crystal	space group	system	functional	remark	result	measured
orthorhombic NbLu2LaO7	Cmcm	-	optB88-vdW	-	calculated band gap 2.73 eV	-
B27 titanium monosilicide	-	under uniaxial strain of +1% in the [100] direction	GGA-PBE	-	density of states within about 0.2 eV of the Fermi level 0.321 states/eV per atom; energy relative to the unstrained cell 0.783 meV/atom; uniaxial stress, positive in tension 1.653 GPa	-
wurtzite SiGe	P63mc	-	GFN1-xTB (tight binding)	-	shear modulus (Hill average) 37.86 GPa; Young's modulus (Hill average) 97.34 GPa; energy relative to the R3 structure 13.71 meV/atom	-
Hf2ZrSnSe8	I-42m	-	r²SCAN	-	volume 24.2 Å³/atom	-
rhombohedral ZnMgS2	R3m	-	GGA-PBEsol	-	shear modulus (Hill average) 24.00 GPa; Young's modulus (Hill average) 64.34 GPa; elastic constant C11 107.1 GPa; elastic constant C12 49.49 GPa; elastic constant C13 43.35 GPa	-
tetragonal SnMg2SiN4	I-4	-	PBE+D3	-	calculated smallest direct gap 2.660 eV	-
monoclinic V3Se4	C2/m	(001)-plane biaxial strain: +2%	GGA-PBEsol	-	volume 17.7 Å³/atom	unstrained V3Se4 (C2/m): volume 18.24 Å³/atom (diffraction)
CuGaO2	P3m1	-	r2SCAN+D3(BJ)	-	density of states within about 0.4 eV of the Fermi level 0.323 states/eV per atom; spin polarisation near the Fermi level -37.77 %; largest spin moment on one atom 0.358 μB	-
rhombohedral ZnHg6SeTe6	R3m	under uniaxial strain of +1% in the [0001] direction	GGA-PBEsol	-	volume 33.0 Å³/atom	-
cubic HgLu	Pm-3m	in the unit cell of LuAu	GGA-PBE	-	density of states within about 0.2 eV of the Fermi level 0.735 states/eV per atom; mean Fermi velocity 4.871 10⁵ m/s; shear modulus (Hill average) 36.80 GPa; Young's modulus (Hill average) 99.39 GPa; elastic constant C11 135.2 GPa; elastic constant C12 98.68 GPa	-
rhombohedral SnSi4C3Ge2	R3m	-	rev-vdW-DF2	-	density of states within about 0.2 eV of the Fermi level 0.224 states/eV per atom	-
rhombohedral BiSnSbTe4	R3m	-	r2SCAN+SOC	-	calculated band gap 0.00 eV	-
hexagonal LaC6	P6_3/mmc	in the unit cell of YbC6	GGA-PBEsol	-	mean distance to the nearest neighbour 1.609 Å; mean distance from the La site to its 12 nearest neighbours 2.614 Å	-
Tl2As2SnS6	P-3	+1.5% uniaxial strain along [0001]	MACE-MPA-0 (machine-learned potential)	-	volume 27.5 Å³/atom	unstrained Tl2As2SnS6 (P-3): volume 25.17 Å³/atom (diffraction)
orthorhombic GeSiO4	Cmmm	(001)-plane biaxial strain: -3%	GGA-PBE	-	volume 8.6 Å³/atom	-
InGaZnO4	R3m	-	PBE+D3(BJ)	-	calculated smallest direct gap 1.121 eV	InGaZnO4 (R-3m): band gap 3.27 eV (powder, optical gap)
wurtzite gallium phosphide	P6_3mc	-	GFN1-xTB (tight binding)	without LO-TO splitting	top optical phonon 314 cm-1	GaP (zincblende, F-43m): highest zone-centre phonon 365 cm⁻¹ (quoted experimental phonon frequency)
HfTaGeO6	Imm2	at 10 GPa	r²SCAN	-	density of states within about 0.2 eV of the Fermi level 0.093 states/eV per atom	-
trigonal GaSc2N3	P-3m1	(0001)-plane biaxial strain: +1%	GGA-PBEsol	-	energy relative to the unstrained cell 3.007 meV/atom; mean in-plane stress, positive in tension 4.828 GPa	-
Sn2SeTe	-	nanosheet	GGA-PBE	-	ionization energy 3.97 eV	-
tetragonal Fe4Pt	I4/mmm	-	GGA-PBEsol	-	density 11.46 g/cm³; mean distance to the nearest neighbour 2.470 Å; lattice constant a 2.856 Å; lattice constant c 14.87 Å; mean distance from the Fe site to its 12 nearest neighbours 2.600 Å	-
monoclinic Al2TeSe	Cm	-	HSE06@PBE	-	calculated smallest direct gap 1.681 eV	-
tetragonal Ni2SO	P4/mmm	-	GGA-PBE	doubtful	elastic Debye temperature 408.5 K	-
tetragonal NbCoNaO4	P4_322	-	PBE+U	-	lattice constant a 6.378 Å; lattice constant c 8.639 Å	-